Simulation summary

| Compound | Space group | Case | Theory | Result | expt. |
|---|---|---|---|---|---|
| MgSnN2 | Cm | - | vdW-DF-cx | calculated lowest direct band-gap energy E_dir 0.633 eV | MgSnN2 (alloy, Fm-3m): band gap = 2.3 eV |
| CaCd2P2 | P-3m1 | -2% (0001) biaxial strain | DFT (LDA) | calculated lowest direct band-gap energy E_dir 0.836 eV | unstrained CaCd2P2 (P-3m1): band gap = 1.58 eV (powder, photoluminescence) |
| Rb2GeH5F | I4mm | lattice parameters set to Rb2SiH5F values | DD-r2SCANH | calculated lowest direct band-gap energy E_dir 4.822 eV | - |
| RbHSe | P2_1/m | - | hybrid DFT (HSE06) | calculated lowest direct band-gap energy E_dir 3.604 eV; hole eff. mass (directional harmonic avg.) 0.965 m₀; arithmetic mean of the Voigt and Reuss shear moduli 4.53 GPa; E_Hill 11.92 GPa; isotropic Poisson ratio (VRH) 0.316; polycrystalline longitudinal sound velocity 2.354 km s⁻¹ | - |